DFT results

When RuP2 (Pnnm) is measured, a = 5.117, b = 5.891, c = 2.871 Å (diffraction, on the paper's own axes). When unstrained RuP2 (loellingite, Pnnm) is measured, the density is 6.256 g/cm³ (298 K). When marcasite ruthenium diphosphide (+3% (100) biaxial strain) is calculated with DFT-PBEsol, the lattice constant a is 5.006 Å, the lattice constant b is 6.045 Å, the lattice constant c is 2.947 Å, the density is 6.071 g/cm³, the mean distance to the nearest neighbour is 2.293 Å and the shortest distance from Ru to its first shell of neighbours is 2.377 Å. When MgZnO2 (Pmn21) (-0.8% uniaxial strain along [001]) is calculated with DFT-PBE, the lattice constant a is 3.307 Å, the lattice constant b is 11.41 Å, the lattice constant c is 5.186 Å, the density is 4.132 g/cm³, the mean distance to the nearest neighbour is 1.990 Å and the shortest distance from O to its first shell of neighbours is 1.979 Å. We ran DFT-PBEsol on an isolated sheet of MoVS3Te and found that its lattice constant a is 3.231 Å, its lattice constant b is 5.572 Å, its mean distance to the nearest neighbour is 2.404 Å, its height between the outermost atoms is 3.396 Å, its shortest distance from Te to its first shell of neighbours is 2.682 Å and its longest distance from Te to its first shell of neighbours is 2.698 Å. In experiments on AlN (cph, P63mc), the density is 3.27 g/cm³ (from lattice parameter). When aluminum nitride (P-6m2) (input structure in space group P-6m2) is calculated with rVV10, the lattice constant a is 3.151 Å, the lattice constant c is 5.972 Å, the density is 2.651 g/cm³, the mean distance to the nearest neighbour is 1.819 Å and the shortest distance from Al to another atom is 1.819 Å. When Fe7Sn4 (P-6m2) is calculated with DFT-PBE, the lattice constant a is 4.370 Å, the lattice constant c is 10.41 Å, the density is 8.352 g/cm³ and the mean distance to the nearest neighbour is 2.527 Å. We ran DFT-PBEsol on HfZrNb2N4 (P2/m) (-0.8% (001) biaxial strain) and found that its lattice constant a is 5.394 Å, its lattice constant b is 3.125 Å, its lattice constant c is 5.489 Å, its density is 9.726 g/cm³, its mean distance to the nearest neighbour is 2.210 Å and its shortest distance from Hf to its first shell of neighbours is 2.202 Å. When Na2SO (P31m) is calculated with DFT-PBE, the lattice constant a is 7.176 Å, the lattice constant c is 4.841 Å, the density is 2.170 g/cm³ and the mean distance to the nearest neighbour is 2.056 Å. When AlB7P8 (P-6m2) (at 4.5 GPa) is calculated with PBE+D3(BJ), the lattice constant a is 6.537 Å, the lattice constant c is 6.256 Å, the density is 2.514 g/cm³, the mean distance to the nearest neighbour is 1.866 Å, the shortest distance from B to its first shell of neighbours is 1.801 Å and the longest distance from B to its first shell of neighbours is 1.888 Å. We ran DFT-r2SCAN on Cd2ZnSeTe2 (Imm2) (+2% (100) biaxial strain) and found that its lattice constant a is 4.336 Å, its lattice constant b is 4.533 Å, its lattice constant c is 19.20 Å, its density is 5.493 g/cm³, its mean distance to the nearest neighbour is 2.690 Å and its shortest distance from Se to its first shell of neighbours is 2.542 Å. We ran DFT-PBEsol on BaSrNI (R3m) and found that its lattice constant a is 4.054 Å, its lattice constant c is 24.03 Å, its density is 5.329 g/cm³ and its mean distance to the nearest neighbour is 2.881 Å. Measurements on Ag3BO3 (R32) find a = 9.873, c = 3.381 Å (single crystal, X-ray diffraction). We ran DFT-r2SCAN on silver orthoborate (R32) and found that its lattice constant a is 10.08 Å, its lattice constant c is 3.184 Å, its density is 6.797 g/cm³ and its mean distance to the nearest neighbour is 1.718 Å. When Sc3InAl2N6 (P3m1) (at 4 GPa) is calculated with DFT-PBEsol, the lattice constant a is 3.073 Å, the lattice constant c is 15.06 Å, the density is 5.226 g/cm³, the mean distance to the nearest neighbour is 2.154 Å, the shortest distance from Sc to its first shell of neighbours is 2.176 Å and the longest distance from Sc to its first shell of neighbours is 2.201 Å.